Within HSE06, an Ir atom occupying an Al lattice site (Ir_Al) in WAlO4 (tungsten aluminum oxide) (C2/m) (1 in 8) is found to have a calculated widest band gap in the vicinity of the Fermi level of 1.914 eV and a calculated E_LUMO − E_HOMO of 1.914 eV.

Cd8P15Te (P1) was studied in r2SCAN+rVV10, where its calculated widest band gap in the vicinity of the Fermi level equals 1.039 eV and its calculated E_LUMO − E_HOMO equals 0.000 eV.

Within rev-vdW-DF2, a neutral vacancy on the Hf sublattice (V_Hf) (site 2 of 4) in Hf4ZrS9Se (P3m1) (60-atom cell) (remark: doubtful: the cell, or its vacuum, may be too small for this result) is found to have a calculated widest band gap in the vicinity of the Fermi level of 0.698 eV and a calculated E_LUMO − E_HOMO of 0.698 eV.

Within HSE03, an Y atom occupying a Zr lattice site (Y_Zr) (site 1 of 2) in ordered Hf0.25Zr0.75O2 (C222) (1 in 12) (remark: doubtful: the run may have ended in a false, metastable or unconverged electronic or spin state) is found to have a calculated widest band gap in the vicinity of the Fermi level of 5.152 eV, a calculated E_LUMO − E_HOMO of 0.000 eV and a highest spin magnetic moment among all atomic sites of 0.156 Bohr magnetons.

A vanadium atom occupying a Ti lattice site in a sheet of TiS2I2 (1 in 8) was studied in HISS, where its calculated widest band gap in the vicinity of the Fermi level equals 2.178 eV, its calculated E_LUMO − E_HOMO equals 2.178 eV, its net magnetic moment of the simulation cell (spin only) equals 1 Bohr magnetons and its highest spin magnetic moment among all atomic sites equals 1.768 Bohr magnetons.

A Hg atom occupying an Al lattice site (Hg_Al) in Ga2AlNP2 (I-4m2) (1 in 5) was studied in r2SCAN+D3(BJ), where its calculated widest band gap in the vicinity of the Fermi level equals 0.663 eV and its calculated E_LUMO − E_HOMO equals 0.000 eV.

A neutral vacancy on the O sublattice (V_O) (3-fold site) in Hf3SiO8 (P-43m) (48-atom cell) was studied in HSE06, where its calculated widest band gap in the vicinity of the Fermi level equals 3.178 eV and its calculated E_LUMO − E_HOMO equals 2.706 eV.

ordered Cd0.75Zn0.25S (Pm) was studied in r2SCAN+SOC, where its calculated widest band gap in the vicinity of the Fermi level equals 1.649 eV and its calculated E_LUMO − E_HOMO equals 1.649 eV.

A neutral vacancy on the S sublattice (V_S) (site 2 of 4) in CdHgZnS3 (cadmium mercury zinc sulfide) (P1) (24-atom cell) was studied in HSE06@PBE, where its calculated widest band gap in the vicinity of the Fermi level equals 1.988 eV and its calculated E_LUMO − E_HOMO equals 1.988 eV.

Within DD-r2SCANH, a Se atom occupying a Te lattice site (Se_Te) (next to 1 Ag and 2 In) in AgIn5Te8 (silver indium telluride) (P-42m) (1 in 16) is found to have a calculated widest band gap in the vicinity of the Fermi level of 1.150 eV and a calculated E_LUMO − E_HOMO of 1.150 eV. Experiment gives undoped AgIn5Te8 (P-42m) a band gap of 1.11 eV (optical).

Within HSE06, Ga3Al20InSb24 (P31m) is found to have a calculated widest band gap in the vicinity of the Fermi level of 1.152 eV and a calculated E_LUMO − E_HOMO of 1.152 eV.

An As atom occupying a C lattice site (As_C) in Al2CS (P-4m2) (1 in 8) was studied in mBJ, where its calculated widest band gap in the vicinity of the Fermi level equals 1.383 eV and its calculated E_LUMO − E_HOMO equals 0.000 eV.

Within MGGAC, MgZn2Te3 (magnesium zinc telluride) (P2_1) is found to have a calculated widest band gap in the vicinity of the Fermi level of 2.974 eV and a calculated E_LUMO − E_HOMO of 2.974 eV.

InGa2AlAs4 (indium gallium aluminum arsenide) (Pmm2) was studied in HSE06, where its calculated widest band gap in the vicinity of the Fermi level equals 1.319 eV and its calculated E_LUMO − E_HOMO equals 1.319 eV.

Within HSE06@PBE, Pb substituting for Al in low-cristobalite AlPO4 (C2221) (1 in 4) is found to have a calculated widest band gap in the vicinity of the Fermi level of 4.521 eV, a calculated E_LUMO − E_HOMO of 1.374 eV, a net magnetic moment of the simulation cell (spin only) of 1 Bohr magnetons and a highest spin magnetic moment among all atomic sites of 0.188 Bohr magnetons. Experimentally, undoped AlPO4 (phase not stated) has an optical gap of 8.1 eV.

Gd substituting for Th in Rb2CaThSe4 (P2/m) (1 in 4) was studied in HSE06, where its calculated widest band gap in the vicinity of the Fermi level equals 2.664 eV, its calculated E_LUMO − E_HOMO equals 0.000 eV, its net magnetic moment of the simulation cell (spin only) equals 6 Bohr magnetons and its highest spin magnetic moment among all atomic sites equals 6.877 Bohr magnetons.

Within DD-RSH-CAM, a Pt atom occupying a Ni lattice site (Pt_Ni) in BaNiO3 (barium nickel oxide) (P6_3mc) (1 in 6) is found to have a calculated widest band gap in the vicinity of the Fermi level of 4.154 eV and a calculated E_LUMO − E_HOMO of 4.154 eV.

A Si atom occupying a P lattice site (Si_P) in CuGa3P2Se2 (P-4m2) (12.5% Si) was studied in HSE06, where its calculated widest band gap in the vicinity of the Fermi level equals 1.468 eV and its calculated E_LUMO − E_HOMO equals 0.000 eV.

Within HISS, a P atom occupying an O lattice site (P_O) (site 2 of 2) in MgIn2GeO6 (R3) (1 in 24) is found to have a calculated widest band gap in the vicinity of the Fermi level of 2.269 eV, a calculated E_LUMO − E_HOMO of 2.269 eV, a net magnetic moment of the simulation cell (spin only) of 1 Bohr magnetons and a highest spin magnetic moment among all atomic sites of 0.422 Bohr magnetons.

Ga6NPAs4 (Cm) was studied in B3LYP (remark: doubtful), where its calculated widest band gap in the vicinity of the Fermi level equals 0.334 eV and its calculated E_LUMO − E_HOMO equals 0.334 eV.

Within PBEsol, Cd substituting for Hg in K2HgGeI6 (R3) (1 in 4) is found to have a calculated widest band gap in the vicinity of the Fermi level of 0.986 eV and a calculated E_LUMO − E_HOMO of 0.986 eV.

Within HSE06, a Se atom occupying a Te lattice site (Se_Te) in PdTe2O5 (C2/c) (1 in 8) is found to have a calculated widest band gap in the vicinity of the Fermi level of 2.754 eV and a calculated E_LUMO − E_HOMO of 2.754 eV.

Within HSE06, MgCdZn4S6 (magnesium cadmium zinc sulfide) (R3m) is found to have a calculated widest band gap in the vicinity of the Fermi level of 2.819 eV and a calculated E_LUMO − E_HOMO of 2.819 eV.

Within HSE06, neutral Sc on the Mo site (Sc_Mo) in MgSc2MoO6 (magnesium scandium molybdenum oxide) (R3) (40-atom cell) is found to have a calculated widest band gap in the vicinity of the Fermi level of 2.166 eV, a calculated E_LUMO − E_HOMO of 0.000 eV, a net magnetic moment of the simulation cell (spin only) of 5 Bohr magnetons and a highest spin magnetic moment among all atomic sites of 0.998 Bohr magnetons.